Q: What does r²SCANh give for C15 YAl$_{2}$?
A: The volume is 20.1 Å³/atom.

Measurements on Na2SrGeS4 (R3c) find a volume of 23.15 Å³/atom (296 K, diffraction).
Q: What does DFT-PBEsol give for Na$_{2}$SrGeS$_{4}$ [R3c, #161]?
A: The volume is 22.9 Å³/atom.

As measured, Na2ZnSn2S6 (Fdd2) has a = 12.951, b = 23.58, c = 7.285 Å (293 K, diffraction, on the paper's own axes).
Q: What does DFT (LDA) give for Na$_{2}$ZnSn$_{2}$S$_{6}$ [Fdd2, #43]?
A: The lattice constant a is 12.823 Å, the lattice constant b is 23.042 Å and the lattice constant c is 7.094 Å.

Experimentally, Mn3Al2Si3O12 (Ia-3d) has a shear modulus of 96.3 GPa (spessartite, garnet, single crystal, 298 K, 95 mol% spessartite), a Poisson's ratio of 0.274 (garnet, single crystal, 298 K, Hill average of single-crystal constants, resonance), a C11 of 309.5 GPa (spessartite, garnet, single crystal, 298 K, 95 mol% spessartite) and a C12 of 113.5 GPa (spessartite, garnet, single crystal, 298 K, 95 mol% spessartite).
Q: What does PBE+U give for Mn$_{3}$Al$_{2}$Si$_{3}$O$_{12}$ garnet?
A: The isotropic shear modulus is 83.5 GPa, the isotropic Young's modulus is 213 GPa, the isotropic Poisson's ratio is 0.275, the elastic constant C11 is 272 GPa, the elastic constant C12 is 101 GPa and the elastic constant C13 is 101 GPa.

Q: What does B3LYP give for CeCu2Si2 [I4/mmm]?
A: The net moment is 0.20 μB/atom.

As measured, Li2Se (Fm-3m) has a volume of 18.05 Å³/atom (diffraction).
Task: estimate the r²SCAN+rVV10 result for antifluorite Li$_{2}$Se.
Answer: volume 17.7 Å³/atom

When Ni2Si (Pnma) is measured, the bulk modulus is 147 GPa (Pbnm, third-order Birch-Murnaghan fit to 75 GPa, X-ray diffraction).
Q: What does hybrid DFT (HSE06) give for orthorhombic Ni$_{2}$Si?
A: The bulk modulus is 199 GPa.

Task: estimate the RPBE result for LuNiC$_{2}$ [Amm2, #38].
Answer: energy of formation -0.26 eV/atom

Q: What does HSEsol give for hexagonal VSi$_{2}$?
A: The net moment is 0.12 μB/atom.

As measured, Sc2O3 (Ia-3) has a volume of 11.92 Å³/atom (diffraction).
Task: estimate the r²SCAN+rVV10 result for cubic Sc$_{2}$O$_{3}$ [Ia$\bar{3}$, #206].
Answer: volume 11.8 Å³/atom

Measurements on ZrSiO4 (I41/amd) find a formation enthalpy of -2024 kJ/mol (298 K, NIST-JANAF thermochemical tables).
Task: estimate the DFT (r2SCAN) result for ZrSiO$_{4}$ [I4$_{1}$/amd, #141].
Answer: energy of formation -3.43 eV/atom

Task: estimate the r²SCAN+rVV10 result for Pb$_{7}$O$_{4}$(BO$_{3}$)Br$_{3}$ [C2/c, #15].
Answer: energy of formation -1.48 eV/atom

Q: What does r²SCANh give for spinel CdCr$_{2}$Se$_{4}$ [Fd$\bar{3}$m, #227]?
A: The isotropic shear modulus is 29.4 GPa, the isotropic Young's modulus is 78.1 GPa, the isotropic Poisson's ratio is 0.326, the elastic constant C11 is 100 GPa, the elastic constant C12 is 62.2 GPa and the elastic constant C13 is 62.2 GPa.

Q: What does r²SCAN0 give for rock-salt TmTe (4f electrons treated as valence)?
A: The spin moment of Tm is 1.02 μB.

Q: What does optB88-vdW give for CsCl-type TmCd?
A: The bulk modulus is 65 GPa.

Task: estimate the LC-ωPBE result for CaZn2P2 [P-3m1] (on the r2SCAN structure).
Answer: calculated least direct gap 6.27 eV

In experiments on AlN (F-43m), the zone-centre LO phonon is 902 cm⁻¹ (zincblende).
Task: estimate the HSE06+D3 result for 3C-AlN.
Answer: highest phonon at Γ with LO-TO splitting 939 cm⁻¹ and LO phonon at Γ 939 cm⁻¹

Measurements on Be3Al2Si6O18 (P6/mcc) find a volume of 11.64 Å³/atom (diffraction).
Task: estimate the rVV10 result for beryl (Be$_{3}$Al$_{2}$Si$_{6}$O$_{18}$).
Answer: volume 12.0 Å³/atom

In experiments on Ga2Se3 (phase not stated), the formation enthalpy is -406 kJ/mol (298 K, emf cell).
Q: What does HSE06+D3 give for β-Ga2Se3 [Cc]?
A: The energy of formation is -0.70 eV/atom.

Experiment gives HfC (Fm-3m) a formation enthalpy of -208 kJ/mol (fcc metal sublattice, 298 K).
Q: What does PBE+D3 give for rock-salt HfC?
A: The energy of formation is -0.98 eV/atom.

In experiments on Th7Rh3 (P63mc), a = 10.02 Å (D10_2).
Q: What does r²SCAN+rVV10 give for Th$_{7}$Rh$_{3}$ [P6$_{3}$mc, #186]?
A: The lattice constant a is 9.945 Å and the lattice constant c is 6.266 Å.

Q: What does hybrid DFT (HSE06) give for tetragonal BiOCl [P4/nmm, #129] (remark: the highest polar mode's)?
A: The TO phonon at Γ is 508 cm⁻¹.

Measurements on K2Ti6O13 (C2/m) find a band gap of 3.5 eV (powder).
Q: What does HLE17 give for jeppeite (K$_{2}$Ti$_{6}$O$_{13}$) [C2/m, #12] (using the r²SCAN-relaxed structure)?
A: The calculated least direct gap is 2.96 eV.

Measurements on NiO (Fm-3m) find a Debye temperature of 578 K (NaCl structure, from elastic constants, from measured elastic constants).
Q: What does HSEsol give for NiO [Fm-3m]?
A: The Debye temperature is 645 K.